Computed values

formula  space group  case  theory  theoretical energy band gap [eV]  experimental value
ZrCaTeO6  #149  -  DD-r²SCANH  5.75  -
MnTlBr3  #221  on the lattice of TlMnCl3  hybrid DFT (HSE06)  3.88  -
RhAuSe2  #194  -  DFT (LDA)  0.00  -
AuNa2K3O2Te  #115  -  RS-DDH+SOC  3.46  -
Ni6Pd2CoFe3  #99  +0.5% biaxial strain in the (110) plane  HSEsol  0.00  -
PbAgZr  #139  -  OFR2  0.00  -
germanium(IV) oxide  #4  -  DD-RSH-CAM  8.14  GeO2 (rutile, P42/mnm): band gap = 4.68 eV
BiInCs2Br6  #225  -2% biaxial strain in the (001) plane  GW (G₀W₀@r²SCAN)  1.37  -
Pb4Sn2Se5Te  P3m1  at 6 GPa  hybrid DFT (HSE06)  0.16  -
GaLaB2O6  #148  -  hybrid DFT (HSE06)  6.76  -
La2Bi2O4I3Br  I4mm  -  evGW0@PBEsol  3.09  -
niobium oxydiiodide  #12  -  HSE06+D3  1.58  NbOI2 (C2): optical gap = 1.74 eV (nanostructure, 100 nm, optical absorption)
Se2Br  #12  on the lattice of Se2Cl  evGW0@r²SCAN  1.17  -
Ge3Si4C3  #8  at 4 GPa  GFN1-xTB (tight binding)  0.00  -
CdAu5  #189  -  r²SCAN+D4  0.00  -
tetrabromogermane  #121  -  RS-DDH  5.99  -
wurtzite MgTe  P63mc  -4.5% uniaxial strain along [11-20]  DFT (LDA)  1.96  unstrained MgTe (β, wurtzite, P63mc): band gap = 3.49 eV (direct)
GaPtNiRu  #216  on the lattice of RuNiPtAl  DFT (r2SCAN)  0.00  -
C2H6N10S2  #2  at 3 GPa  HSE06+D3(BJ)  3.20  -
RbBrCl2  #166  +2% biaxial strain in the (0001) plane  rMGGAC  3.23  -
wolfram  #139  -  HSEsol  0.00  W (phase not stated): band gap = 0 eV (a metal, no gap)
Hg2Mg2SSe3  #156  -  hybrid DFT (HSE06)  1.08  -
PtTi2Te6  #12  at 6 GPa  HSE06+D3(BJ)  0.00  -
Pb3MgS2SeTe  #107  -  DFT (r2SCAN)  0.94  -